At the HSEsol level, rhombohedral Zn3Al2Te6 (R3) shows a formation energy of -0.6 eV/atom.

According to r²SCAN, Zr6ZnBi2 (P-62m) has a formation energy of -0.4 eV/atom.

At the r²SCAN+rVV10 level, orthorhombic Lu3AlO6 (Cmc21) shows a formation energy of -3.8 eV/atom.

According to r²SCAN+rVV10, cubic HfOS (P213) has a formation energy of -2.9 eV/atom.

At the r²SCAN+D4 level, orthorhombic LaTe3 (Cmcm) shows a formation energy of -1.3 eV/atom.

At the r²SCAN level, orthorhombic Sc7Ni2Te2 (Imm2) shows a formation energy of -0.7 eV/atom.

At the r²SCAN+U+rVV10 level, triclinic PbCuAsO4 (P-1) shows a formation energy of -1.3 eV/atom.

According to r²SCAN+rVV10, cubic Gd3InO6 (Ia-3) has a formation energy of -3.3 eV/atom.

At the r²SCAN+rVV10 level, rhombohedral HgAlSbTe (R3m) shows a formation energy of -0.2 eV/atom.

According to r²SCAN+U, tetragonal BaVSi2O7 (I4/m) has a formation energy of -3.1 eV/atom.

At the HSE level, ZrV2O7 (Pa-3) shows a formation energy of -2.8 eV/atom.

At the r²SCAN+rVV10 level, Cd2AsI (Pna21) shows a formation energy of -0.3 eV/atom.

At the r²SCAN+U level, BaMgCrF7 (P21/c) shows a formation energy of -3.7 eV/atom.

According to r²SCAN, orthorhombic La2Ni2Rh (Cmce) has a formation energy of -0.5 eV/atom.

According to r²SCAN+U+rVV10, monoclinic Ca2MgCl6 (C2/m) has a formation energy of -2.5 eV/atom.

At the r²SCAN+U level, β-Cu2V2O7 (C2/c) shows a formation energy of -1.8 eV/atom.

Measurements on Ca2Nb2O7 (P21) find a formation enthalpy of -3346 kJ/mol (298.15 K). At the r²SCAN level, triclinic Ca2Nb2O7 (P-1) shows a formation energy of -3.1 eV/atom.

According to r²SCAN+rVV10, triclinic InPO4·H2O (P-1) has a formation energy of -1.9 eV/atom.

According to r²SCAN, CaLa3Ir8 (R3m) has a formation energy of -0.7 eV/atom.

At the r²SCAN level, tetragonal CaGa2Al2 (I4/mmm) shows a formation energy of -0.4 eV/atom.

At the r²SCANh level, BaSc2(TeO3)4 (P-1) shows a formation energy of -2.1 eV/atom.

According to r²SCAN, cubic MgNbPd6 (Fm-3m) has a formation energy of -0.5 eV/atom.

According to r²SCAN, trigonal Li2SnN2 (P-3m1) has a formation energy of -0.4 eV/atom.

According to HSE, GaSbO3 (P21/c) has a formation energy of -1.6 eV/atom.

At the r²SCAN level, hexagonal Ti4SnN3 (P63/mmc) shows a formation energy of -1.5 eV/atom.

At the r²SCAN level, InZr4Te8 (P-3m1) shows a formation energy of -1.0 eV/atom.

At the r²SCAN+D4 level, rhombohedral Pt3Se4 (R-3m) shows a formation energy of -0.4 eV/atom.

At the r²SCAN level, Al2Ti5N3 (R-3m) shows a formation energy of -1.4 eV/atom.

According to r²SCAN, tetragonal BaLaBi (I4/mmm) has a formation energy of -1.0 eV/atom.

At the r²SCAN+rVV10 level, TlThF5 (P21/c) shows a formation energy of -3.8 eV/atom.

According to r²SCAN, hexagonal Ba3MgIr2O9 (P63/mmc) has a formation energy of -2.1 eV/atom.

At the r²SCAN level, tetragonal NbSiO4 (I41/amd) shows a formation energy of -2.8 eV/atom.